Calculated properties

HSE06 predicts that chalcopyrite MgGeP2 has a computed smallest direct gap of 2.125 eV and a median energy of the optical transitions of 5.130 eV. Experimentally, MgGeP2 (sphalerite, F-43m) has a band gap of 2.0 eV.
MACE-MPA-0 (machine-learned potential) predicts that TiN2 in Pnnm has a formation energy of -0.81 eV/atom.
PET-OMat-S+D3(BJ) (machine-learned potential) predicts that C10H14O4Pt in P-1 has a volume of 9.3 Å³/atom. In experiments on it, the volume is 9.54 Å³/atom (200 K, diffraction).
rVV10 gives C2N2O6S2 in C2/c (at 6 GPa) a volume of 10.7 Å³/atom.
r²SCAN predicts that SrY2H8 in P4/mmm has an elastic constant C44 of 24.24 GPa, a Poisson's ratio (Hill average) of 0.226, a longitudinal speed of sound in a polycrystal of 5.406 km/s, a transverse speed of sound in a polycrystal of 3.216 km/s and an elastic Debye temperature of 432.3 K.
HSE06 predicts that LaRuGe in P4/nmm has a formation energy of -0.83 eV/atom.
r²SCAN predicts that YIrAgAl5 in C2/m has a shortest distance from Ag to its first shell of neighbours of 2.529 Å and a longest distance from Ag to its first shell of neighbours of 2.759 Å.
LDA gives KAgPtF6 in P312 (-2% biaxial strain in the (0001) plane) a computed band gap of 1.94 eV.